Pd3In7 (Im-3m): theory against experiment

### Lattice constant a
| source | value | notes |
|---|---|---|
| lab | 9.432 Å | single crystal, single-crystal X-ray diffraction |
| lab | 9.428 Å | Ru3Sn7 type, grown from In flux, powder XRD |
| DFT-r2SCAN | 9.512 Å | calculated |

### Formation energy
| source | value | notes |
|---|---|---|
| lab | -430 kJ/mol, or -0.446 eV per atom | formation enthalpy, at 300 K, by direct drop calorimetry |
| lab | -430 kJ/mol, or -0.4457 eV/atom | formation enthalpy, 300 K, high-temperature direct drop calorimetry |
| DFT-r2SCAN | -0.458 eV/atom | calculated |
| DFT-PBE | -0.388 eV/atom | calculated |
| mBEEF | -0.478 eV/atom | calculated |
| PET-OMat-S (machine-learned potential) | -0.378 eV/atom | calculated |
| DFT-PBEsol | -0.407 eV/atom | calculated |